Calculated properties

According to r2SCAN, Ta2AuGa (Cmm2) has a D<sub>calc</sub> of 15.27 g cm⁻³, a mean nearest-neighbour distance of 2.791 Å, a unit-cell edge length a of 3.750 Å, a cell parameter along the b axis of 4.286 Å, a lattice parameter c of 8.504 Å and an avg. NN distance at the Ga site (12 neighbors) of 2.860 Å.

According to PBEsol, NaVCl<sub>6</sub> (R-3, rhombohedral) has a ΔE<sub>f</sub> of -1.21 eV atom⁻¹.

According to r2SCAN+rVV10+SOC, ordered Ba<sub>0.25</sub>Ca<sub>0.75</sub>Pb<sub>2</sub> (R32, rhombohedral) has a ΔE<sub>f</sub> of -0.30 eV atom⁻¹.

At the PBEsol+DMFT level, TiMoN (P4/nmm, tetragonal) shows a largest long-lived d-shell local moment in the paramagnetic state of 0.066 Bohr magnetons, a maximum instantaneous local moment of a d shell of 1.731 Bohr magnetons and a quasiparticle mass enhancement 1/Z of 1.127.

At the TPSS level, HfTaB<sub>4</sub> (P6/mmm, hexagonal) (remark: doubtful: it includes the strain energy of another functional's geometry) shows a ΔE<sub>f</sub> of -0.90 eV atom⁻¹.

At the HSEsol level, Ti<sub>3</sub>RuZn<sub>4</sub> (P4/mmm, tetragonal) shows a calculated band-gap energy of 0.00 eV.

At the HSE06@PBE level, ordered Na<sub>2</sub>Se<sub>0.75</sub>S<sub>0.25</sub> (Pm-3m, cubic) shows a calculated band-gap energy of 3.06 eV.

At the MACE-MPA-0 (machine-learned potential) level, A15 Nb<sub>3</sub>Ir (biaxial ε<sub>∥</sub> = -0.5%, (001) plane) shows an atomic volume of 17.3 Å³/atom. Experimentally, unstrained Nb3Ir (Pm-3n) has a volume of 16.92 Å³/atom (diffraction).

At the HSE06 level, TaRhPt (P6<sub>3</sub>/mmc, hexagonal) shows a minimum optical phonon frequency ω<sub>min</sub> at the Γ point (imaginary modes negative) of 76.71 cm⁻¹.

At the PBEsol level, Ta<sub>2</sub>AlC (R-3m, rhombohedral) shows a basal-plane ρλ of 8.801 10⁻¹⁶ Ω m² and a ρ<sub>0</sub> × λ (∥ c) of 9.737 10⁻¹⁶ Ω m².

According to PET-MAD-S 1.6 (machine-learned potential), Al<sub>5</sub>N<sub>4</sub>Sb (R3m, rhombohedral) has a ΔE<sub>f</sub> of -1.17 eV atom⁻¹.

According to SCAN+rVV10, Mg5InZn (P4/mmm) (remark: doubtful: the k-mesh, or the interpolation on it, may be too coarse) has a density of electronic states g(E) within roughly 0.2 eV on either side of the Fermi level of 0.373 states/eV per atom.

According to HSE06, CuGaAl (F-43m) has a bulk modulus of 92 GPa.

At the BEEF-vdW level, Au<sub>2</sub>ZnSnSe<sub>3</sub>S (Cm, monoclinic) (remark: doubtful: the gap is so narrow that the bands may be crossed or inverted) shows a calculated E<sub>g</sub> (direct) of 0.097 eV.

According to WC, CoIn (Pm-3m, cubic) has a net magnetic moment μ of 0.22 μ_B/atom.

According to MACE-MPA-0 (machine-learned potential), VRuCo2 (P4/mmm) has a bulk modulus of 245 GPa.